Simulation summary

Within PBE0@PBE, Ga4AlAs5 [No. 8] (-1% uniaxial strain along [010]) is found to have a computed bandgap energy of 1.8 eV. When Al0.2Ga0.8As (alloy, F-43m) is measured, the band gap is 1.76 eV (film, low temperature, -400 mV bias, photocurrent onset).
CdZnSSe [No. 25] (at 0.5 GPa) was studied in GLLB-SC, where its computed bandgap energy equals 2.1 eV. In the lab, Cd0.5Zn0.5S0.5Se0.5 (wurtzite, P63mc) shows a band gap of 2.43 eV (film, 300 K, optical transmission).
Within r2SCAN+rVV10, ZrTi3O8 [No. 65] is found to have a computed bandgap energy of 2.3 eV.
Zn5Se2Te3 [No. 8] was studied in HSE06@PBE, where its computed bandgap energy equals 1.7 eV.
LiBiS2 [No. 166] was studied in HSE06@PBE, where its computed bandgap energy equals 2.0 eV.
In3GaN4 [No. 6] was studied in HSE03, where its computed bandgap energy equals 0.9 eV.
Sc4InN5 [No. 166] (+1.5% uniaxial strain along [11-20], other dimensions held) was studied in LAK, where its computed bandgap energy equals 1.1 eV.
lithium metaniobate (LiNbO3) [No. 38] was studied in PBEsol, where its computed bandgap energy equals 2.4 eV. In the lab, LiNbO3 (R3c) shows a band gap of 3.88 eV (UV absorption edge).
Within HSE06@PBE, c-trihafnium tetranitride (+2% biaxial strain in the (111) plane) is found to have a computed bandgap energy of 2.1 eV. In the lab, unstrained Hf3N4 (I-43d) shows a band gap of 1.8 eV (at an unstated temperature, by x-ray absorption and emission).
Within LDA, Pb2SiC [No. 25] (-2.4% uniaxial strain along [001]) is found to have a computed bandgap energy of 0.0 eV.
chalcopyrite BeSiN2 [I-42d] (+2.4% uniaxial strain along [001]) was studied in PBE0@PBE, where its computed bandgap energy equals 5.5 eV.
KNiPS4 [No. 136] was studied in HSEsol, where its computed bandgap energy equals 2.9 eV.
In2YAlN4 [No. 8] was studied in PBE, where its computed bandgap energy equals 0.7 eV.
A sheet of Mo2S3Se (+1.5% uniaxial strain along a shortest lattice vector, other dimensions held) was studied in HSE06@PBE, where its computed bandgap energy equals 2.0 eV.
Within HSE06@PBE, InGa3N4 [No. 156] (-3% uniaxial strain along [0001], other dimensions held) is found to have a computed bandgap energy of 2.1 eV. In the lab, InGa3N4 (alloy, P63mc) shows a band gap of 2.55 eV (film, 105 nm, 295 K, optical transmission).
Pd2AuBi [No. 225] was studied in LDA, where its computed bandgap energy equals 0.0 eV.
Within HSE06, tetragonal SnTiO3 [No. 99] is found to have a computed bandgap energy of 2.0 eV. Experimentally, SnTiO3 (R-3) has a band gap of 1.82 eV (powder, diffuse reflectance).
RbLiTa2O6 [No. 155] (on the lattice of KLiTa2O6) was studied in PBEsol, where its computed bandgap energy equals 2.5 eV.
TaSi2C3 [No. 44] was studied in rSCAN, where its computed bandgap energy equals 0.0 eV.
Within HSE06, B2Al3P2As3 [No. 44] is found to have a computed bandgap energy of 1.1 eV.
ZrPdS4 [No. 10] (+2.4% biaxial strain in the (100) plane, other dimensions held) was studied in B3LYP, where its computed bandgap energy equals 1.0 eV.
Within rSCAN, BaSrHf2O6 [No. 123] is found to have a computed bandgap energy of 4.0 eV.
Na2O [Pn-3m] (on the lattice of Ag2O) was studied in HSE06, where its computed bandgap energy equals 2.0 eV.
Within PBEsol, Mg4Se3S [No. 221] is found to have a computed bandgap energy of 2.0 eV.